Simulation summary

| Crystal | Symmetry | Case | Method | Remark | Calculated lowest direct band-gap energy E_dir [eV] | lab value |
|---|---|---|---|---|---|---|
| LaNbO4 (lanthanum orthoniobate) | P-4m2 | - | HSE | - | 3.452 | LaNbO4 (monoclinic fergusonite, C2/c): band gap 4.35 eV (powder, UV-vis diffuse reflectance) |
| KRbSn2O3 | R-3m | +1.6% biaxial strain in the (0001) plane | LDA | - | 0.903 | - |
| rhombohedral perovskite potassium metaniobate | - | external pressure of 2 GPa | PBE0@PBE | - | 5.407 | - |
| Br6PbSi | C2 | lattice parameters set to PbSiCl6 values | B3PW91 | - | 3.286 | - |
| InSe5Sr2Y | Cmc21 | lattice parameters set to Ba2YInSe5 values | LDA | - | 1.097 | - |
| beta-beryllium monoxide | - | +2% equibiaxial strain in (001), other strain components zero | HSE06@PBE | - | 8.713 | unstrained BeO (P63mc): band gap 10.4 eV |
| 2H-aluminium nitride | - | under uniaxial strain of +1% in the [0001] direction | GW (G0W0 from LDA) | - | 5.686 | unstrained AlN (2H, P63mc): band gap 6.2 eV (direct) |
| PbZrO3 (lead zirconium oxide) | Amm2 | - | GGA-PBE | - | 2.865 | - |
| BaS (barium monosulfide) | F-43m | - | GW (G0W0 from PBE) | - | 4.797 | BaS (phase not stated): smallest direct gap 3.94 eV (2 K, at X) |
| ordered Cd0.5Zn0.5S | Ima2 | -1.5% biaxial strain parallel to (100) | GGA-PBE | - | 1.361 | - |
| K4Li2AsP | Amm2 | +3% biaxial strain in the (001) plane, other dimensions held | optB88-vdW | - | 0.871 | - |
| As3B4Sb | Cm | - | GLLB-SC | - | 1.675 | - |
| BiScSeTe2 | R3m | - | PBE+D3(BJ) | - | 0.594 | - |
| MgO2Pb | Amm2 | - | GGA-PBEsol | - | 1.244 | - |
| Si5Sn | P3m1 | +2.4% biaxial strain parallel to (0001) | r²SCAN | - | 0.479 | - |
| WO3 (tungstic oxide) | Cmcm | under uniaxial strain of +1.2% in the [001] direction | GGA-PBE | - | 1.296 | unstrained WO3 (P21/c): smallest direct gap 3.5 eV (direct optical gap, photoelectrochemical) |
| cubic barium zirconium oxide | Pm-3m | - | HSE06@PBE | - | 5.299 | smallest direct gap 4.89 eV (cubic perovskite, UV-visible transmittance) |
| BaSnO3 (barium metastannate) | Imma | under uniaxial strain of -0.8% in the [001] direction | PBE+D3 | - | 0.826 | unstrained BaSnO3 (cubic perovskite, Pm-3m): smallest direct gap 3.57 eV (single crystal, 300 K, STEM-EELS) |
| ordered Ga0.75Al0.25N | P-43m | +2% biaxial strain parallel to (001) | GW (G0W0 from PBE) | - | 3.367 | Ga0.75Al0.25N (alloy, P63mc): band gap 3.95 eV (film, 106 nm, 300 K, spectroscopic ellipsometry) |
| F3MoN3Te | Cm | - | GGA-PBE | - | 0.491 | - |
| O6SnSr2Zr | P4/m | +1% equibiaxial strain in (110), other strain components zero | HSE06@PBE | - | 5.539 | - |
| MoO6Te | P4/mbm | external pressure of 20 GPa | GGA-PBEsol | - | 0.804 | - |
| ordered Ba0.5Ca0.5F2 | R-3m | - | GGA-PBEsol | - | 6.660 | - |
| GeSi2O6 | C2 | +3% biaxial strain in the (001) plane | HSEsol | - | 6.515 | - |
| K4P2Zn | R-3m | -0.5% biaxial strain parallel to (0001) | HSE06@PBE | - | 1.661 | - |
| ordered Ga0.5Al0.5N | Cm | - | RPBE+D3 | - | 3.107 | - |
| MoS4Ti | P-6m2 | -3% biaxial strain parallel to (0001) | GFN1-xTB (tight binding) | doubtful: it relaxed to a cell whose proportions differ from the given one's by over 8% | 0.571 | - |
| AlBiO4 | I-4 | - | HSE06@PBE | - | 3.574 | - |
| KAgCl2 | Cm | - | HSE06@PBE | - | 3.550 | - |
| CdO2Sn | Pm | lattice parameters set to MgSnO2 values | PBE+rVV10L | - | 0.504 | - |
| chalcopyrite lithium indium ditelluride | - | - | r²SCAN | - | 1.919 | band gap 1.5 eV (tetragonal, direct) |
| HfGeSi2O8 | R3m | - | HSE06@PBE | - | 5.676 | - |